DFT results

- Mg7Si4O14(OH)2 in C2, No. 5: PBE0 a 10.205 Å, b-axis lattice constant 11.601 Å, unit cell dimension c 5.667 Å, crystallographic angle β 126.41 degrees
- KTiO(AsO4) in Pna21: r²SCAN+rVV10 a 13.076 Å, b-axis lattice constant 6.555 Å, unit cell dimension c 10.734 Å [experiment: a = 13.138, b = 6.582, c = 10.787 Å (diffraction, on the paper's own axes)]
- scheelite SrWO4: PBE+D3 a 5.441 Å, unit cell dimension c 11.982 Å [experiment: a = 5.411, c = 11.924 Å (tetragonal)]
- Hg3AsS4Br in P63mc, No. 186: revPBE (remark: it relaxed far from the starting structure) a 7.598 Å, unit cell dimension c 14.400 Å [experiment: a = 7.43, c = 9.364 Å (hexagonal)]
- BaSn2S5 in Pccn, No. 56: r²SCAN0 a 6.673 Å, b-axis lattice constant 10.663 Å, unit cell dimension c 11.597 Å [experiment: a = 6.674, b = 10.607, c = 11.394 Å (293 K, diffraction, on the paper's own axes)]
- A15 Mo3Ga in Pm-3n, No. 223: vdW-DF2 a 5.074 Å [experiment: a = 4.944 Å (A15)]
- TaNi3 in P21/m: vdW-DF2 a 4.650 Å, b-axis lattice constant 5.241 Å, unit cell dimension c 8.853 Å, crystallographic angle β 100.70 degrees [experiment: a = 4.532, b = 5.125, c = 8.632 Å (quoted cell, on the paper's own axes)]
- trippkeite (CuAs2O4): HSE06+D3 a 8.537 Å, unit cell dimension c 5.527 Å [experiment: a = 8.57 Å (trippkeite, X-ray powder diffraction)]
- CsSc(SeO3)2 in Pnma, No. 62: vdW-DF3-opt2 a 17.490 Å, b-axis lattice constant 5.650 Å, unit cell dimension c 6.855 Å [experiment: a = 17.48, b = 5.604, c = 6.992 Å (298 K, diffraction, on the paper's own axes)]
- chalcopyrite ZnSiAs2 in I-42d: HSEsol a 5.576 Å, unit cell dimension c 10.851 Å [experiment: a = 5.61, c = 10.88 Å]
- Heusler Ru2MnSi in Fm-3m, No. 225: PBE+D3 a 5.856 Å [experiment: a = 5.887 Å (powder)]
- Sr2Si5N8 in Pmn21: HSE06 a 5.701 Å, b-axis lattice constant 6.829 Å, unit cell dimension c 9.326 Å
- Ba2YCu4O8 in Cmmm, No. 65: PBE0 a 3.843 Å, b-axis lattice constant 27.441 Å, unit cell dimension c 3.864 Å [experiment: a = 3.869, b = 27.201, c = 3.839 Å (diffraction, on the paper's own axes)]
- Cs2AgBiBr6 in Fm-3m: PBE+D3 a 11.305 Å [experiment: a = 11.271 Å (double perovskite)]
- ScNi in Pm-3m: PBE0 a 3.151 Å [experiment: a = 3.171 Å (CsCl type)]
- vacancy-ordered double perovskite Rb2TeBr6 in Fm-3m, No. 225: B3LYP a 11.263 Å [experiment: a = 10.713 Å (X-ray diffraction)]
- α-Ta5Si3: PBEsol a 6.503 Å, unit cell dimension c 11.820 Å [experiment: a = 6.516, c = 11.873 Å (α, Cr5B3 type)]
- L12 LaPd3 in Pm-3m: PBE a 4.229 Å [experiment: a = 4.225 Å (diffraction)]
- SmBiW2O9 in Pnma: BEEF-vdW a 32.907 Å, b-axis lattice constant 5.746 Å, unit cell dimension c 4.077 Å [experiment: a = 32.38, b = 5.664, c = 3.996 Å (293 K, diffraction, on the paper's own axes)]
- CaI2 in P-3m1, No. 164: r2SCAN a 4.518 Å, unit cell dimension c 7.250 Å [experiment: a = 4.48 Å (CdI2 type)]
- Pr2Te4O11 in C2/c, No. 15: rVV10 a 12.881 Å, b-axis lattice constant 5.314 Å, unit cell dimension c 16.511 Å, crystallographic angle β 106.51 degrees
- Co3Sn2S2 in R-3m: AM05 a 5.280 Å, unit cell dimension c 12.973 Å [experiment: a = 5.367 Å (rhombohedral)]
- CoB in Pnma, No. 62: r²SCAN+D3 a 5.089 Å, b-axis lattice constant 3.034 Å, unit cell dimension c 3.869 Å [experiment: a = 5.243, b = 3.037, c = 3.948 Å (diffraction, on the paper's own axes)]
- LiAlSi2O6 in C2/c: r²SCANh a 9.472 Å, b-axis lattice constant 8.365 Å, unit cell dimension c 5.208 Å, crystallographic angle β 110.41 degrees [experiment: a = 9.465, b = 8.393, c = 5.219 Å (single crystal, single-crystal XRD at ambient pressure, on the paper's own axes)]
- CaMg2Bi2 in P-3m1, No. 164: vdW-DF-cx a 4.746 Å, unit cell dimension c 7.602 Å [experiment: a = 4.733, c = 7.678 Å (CaAl2Si2 type, trigonal, 300 K, neutron powder diffraction)]
- filled skutterudite LaFe4Sb12: HSE06+D3 a 9.032 Å [experiment: a = 9.139 Å (filled skutterudite)]
- zabuyelite (Li2CO3) in C2/c: r2SCAN a 8.311 Å, b-axis lattice constant 4.971 Å, unit cell dimension c 6.130 Å, crystallographic angle β 114.10 degrees [experiment: a = 8.361, b = 4.977, c = 6.196 Å (298 K, neutron powder diffraction, on the paper's own axes)]
- rock salt LuN: r²SCAN+D4 a 4.725 Å [experiment: a = 4.766 Å (rock-salt)]
- Y5Sn3 in P63/mcm, No. 193: RPBE a 9.052 Å, unit cell dimension c 6.650 Å [experiment: a = 8.902, c = 6.536 Å (diffraction)]
- alpha-Co2SiO4: rVV10 a 10.347 Å, b-axis lattice constant 5.995 Å, unit cell dimension c 4.854 Å [experiment: a = 10.287, b = 5.989, c = 4.778 Å (55 K, diffraction, on the paper's own axes)]
- B2 YAu in Pm-3m: PBEsol a 3.550 Å [experiment: a = 3.559 Å (CsCl type, 298 K)]
- Cs2ZnGe3Se8 in P212121: PBE0 a 7.660 Å, b-axis lattice constant 13.687 Å, unit cell dimension c 17.793 Å [experiment: a = 7.576, b = 12.619, c = 17.654 Å (293 K, diffraction, on the paper's own axes)]